DFT results

* chalcopyrite zinc tin phosphide, +1.6% [001] uniaxial strain, lateral dimensions fixed: PET-OMat-S (machine-learned potential) (remark: without LO-TO splitting) highest Γ-point phonon frequency 334 cm^-1
* vanadium phosphide (VP) (space group I41md): PET-OMAD-S (machine-learned potential) (remark: without LO-TO splitting) highest Γ-point phonon frequency 421 cm^-1
* hcp iridium (space group P63/mmc), (11-20) biaxial strain, ε = +3.6%: PET-OMat-S (machine-learned potential) (remark: without LO-TO splitting) highest Γ-point phonon frequency 160 cm^-1
* LaAg2Al2 (space group I4/mmm), +1% uniaxial strain along [110]: MACE-MPA-0 (machine-learned potential) (remark: without LO-TO splitting) highest Γ-point phonon frequency 298 cm^-1
* WRu4Al3 (space group I4/mmm), -2.25% strain applied along the [100] axis: GGA-PBEsol (remark: without LO-TO splitting) highest Γ-point phonon frequency 372 cm^-1
* CdHgSTe (space group Pmm2), (001) biaxial strain, ε = -0.8%: PET-MAD-S 1.6 (machine-learned potential) (remark: without LO-TO splitting) highest Γ-point phonon frequency 254 cm^-1
* BN (space group F-43m): AM05 (remark: without LO-TO splitting) highest Γ-point phonon frequency 1053 cm^-1 [measured: highest zone-centre phonon = 1055 cm⁻¹ (zinc blende, UV Raman)]
* magnesium hexafluorotitanate (MgTiF6) (space group Fm-3m): AM05 (remark: without LO-TO splitting) highest Γ-point phonon frequency 663 cm^-1